{"formula": "Bi₁.₂₇₈In₀.₇₂₂Se₃", "sg": "R-3m, rhombohedral", "case": "random-alloy phase", "xc": "r2SCAN+rVV10", "cell volume per atom [Å^3/atom]": 28}
{"formula": "alpha-titanium monoxide", "xc": "DFT-r2SCAN", "cell volume per atom [Å^3/atom]": 11, "observed": "volume 10.80 Å³/atom (diffraction)"}
{"formula": "Cu2Zn0.75Mn0.25SiSe4", "sg": "Pmn21", "case": "random alloy", "xc": "DFT-r2SCAN", "cell volume per atom [Å^3/atom]": 21}
{"formula": "V₀.₆₂₅Ti₀.₃₇₅O₂", "sg": "Pmma, orthorhombic", "case": "random-alloy phase", "xc": "r2SCAN+U", "remark": "The cell didn't keep the structure that is given, since the atoms of one kind of site moved 0.15 Å together, so its values are those of a distorted form", "cell volume per atom [Å^3/atom]": 10}
{"formula": "GdSeI", "sg": "Pmmn, orthorhombic", "xc": "r2SCAN+rVV10", "cell volume per atom [Å^3/atom]": 36}
{"formula": "Cd₀.₆₃₆Pb₀.₃₆₄Te", "sg": "F-43m, cubic", "case": "random-alloy phase", "xc": "r2SCAN+rVV10", "remark": "The cell didn't keep the structure that is given, since the atoms of one kind of site moved 0.83 Å together, its atoms lie 0.57 Å (rms) from their sites and it was strained by 42%, so its values are those of a distorted form; The semilocal gap was 0.15 eV narrower at other k-points than at the end members' valleys, so the gap is too wide by about that", "cell volume per atom [Å^3/atom]": 30}
{"formula": "magnesium titanium nitride (MgTiN₂)", "sg": "R-3m, rhombohedral", "xc": "DFT-r2SCAN", "cell volume per atom [Å^3/atom]": 10}
{"formula": "Y0.5La1.5O3", "sg": "Ia-3", "case": "random alloy", "xc": "DFT-r2SCAN", "cell volume per atom [Å^3/atom]": 17}